Computed values

crystal; symmetry; system; functional; remark; result; lab value
AlN; F-43m, #216; -; PBE; -; "VRH Poisson's ratio 0.242; empirically estimated Vickers hardness 18.23 GPa; polycrystalline longitudinal sound velocity 10.54 km s⁻¹; transverse acoustic velocity vT in polycrystalline form 6.148 km s⁻¹; Debye temperature from elastic constants 922.6 K"; "AlN (P63mc): Poisson's ratio 0.25 (ceramic, hot-pressed), longitudinal speed of sound 10500 m/s (ceramic); AlN (wurtzite, P63mc): Vickers hardness 12 GPa (ceramic, 298 K), transverse speed of sound 6333 m/s, or 6.333 km/s, Debye temperature 1150 K"
HfO9Pb3Ti2; Cm, #8; -; PBEsol; doubtful; conduction-band effective mass 0.85 m_0; -
NiO10Te2V2; P-1, #2; -; PBE+U; -; maximum spin magnetic moment on a single atom 1.790 Bohr magnetons; -
MoReS2Se2; -; 2D slab, isotropic in-plane strain of -0.8%; PBE; -; work function Φ 4.33 eV; -
Ge5N8Sn; Pm, #6; under +5.4% shear between [001] and [010]; PBEsol; -; "avg. NN distance rNN 1.849 Å; shortest Ge–X distance (X in the first shell) 1.804 Å; longest center-to-vertex distance in the Ge coordination polyhedron 1.893 Å"; -
LaO7Si2Y; C2, #5; -; PBE; -; average distance from the La site to its 6 nearest neighbors 2.446 Å; -
MoS4V; P-6m2, #187; -; PBE+D3(BJ); -; E_f -1.00 eV/atom; -
rock-salt LaAs; Fm-3m; at 4 GPa; PBE; doubtful; density of states within about 0.2 eV of the Fermi energy 0.111 states/eV per atom; -
MoNb3Ru5Ti; Pm, #6; -; r2SCAN; -; volume per atom 15.3 A^3/atom; -
CdSe2Zn; P3m1, #156; -; HSE06@PBE; -; computed energy gap 1.53 eV; CdSe2Zn (alloy, F-43m): band gap 2.1 eV (experimental value quoted from Adachi's 2009 compilation)
Mg10AlAs; Amm2; +1.2% uniaxial strain along [010]; PBEsol; -; "lattice parameter a 10.13 Å; unit-cell parameter b 3.223 Å; lattice parameter c 15.67 Å; mass density 2.238 g/cc; avg. NN distance rNN 3.003 Å; shortest Mg–X distance (X in the first shell) 2.900 Å"; -
α-Ti; P6_3/mmc, #194; -; GFN1-xTB (tight binding); without LO-TO splitting; top zone-centre optical mode 305 1/cm; -
rock-salt GeSe; Fm-3m; at 1 GPa; rVV10; -; volume per atom 23.2 A^3/atom; GeSe (Pnma) at ambient pressure: volume 22.57 Å³/atom (diffraction)
rock-salt CTa; Fm-3m, #225; -; LDA; doubtful; E_f -0.66 eV/atom; formation enthalpy -144 kJ/mol
GeHfO4; Cmmm, #65; -; GW (G₀W₀@PBE); -; computed energy gap 3.06 eV; -
Pb4SeSnTe4; R3m, #160; -; LDA; doubtful; conduction-band effective mass 0.11 m_0; -
Li2O3Te; C2/c, #15; -1.2% (001) biaxial strain; PBE+D3(BJ); -; conduction-band effective mass 1.48 m_0; -
O4SnZr; C2, #5; -; LAK; -; conduction-band effective mass 0.69 m_0; -
S7SeSn2Ti2; P3m1, #156; ε = +1.6% along [1-100], all other strain components zero; PBE+D3(BJ); doubtful: the cells may differ in a second way, such as a distortion that only some of them made, so their differences needn't come from the stated change; "strain energy 1.653 meV per atom; longitudinal stress in uniaxial tension (+) or compression (−) 1.867 GPa"; -
AlAsB5N5; Cm, #8; -; PBE+D3(BJ); -; volume per atom 12.3 A^3/atom; -
Si2TaW; R-3m, #166; -; PET-OMAD-S (machine-learned potential); "doubtful: it relaxed to a cell whose proportions differ from the given one's by over 8%; without LO-TO splitting"; top zone-centre optical mode 365 1/cm; -
Co4HfSi4Ti; Cmmm, #65; -; PBE; -; volume per atom 13.1 A^3/atom; -
Si5Sn3; C2/c, #15; -; GFN1-xTB (tight binding); -; "G_VRH 30.26 GPa; E_Hill 80.20 GPa; VRH Poisson's ratio 0.325; empirically estimated Vickers hardness 4.570 GPa; polycrystalline longitudinal sound velocity 5.377 km s⁻¹; transverse acoustic velocity vT in polycrystalline form 2.738 km s⁻¹"; -
CdCl2-type Cl2Ni; -; -; vdW-DF-C09; -; volume per atom 18.7 A^3/atom; volume 20.31 Å³/atom (diffraction)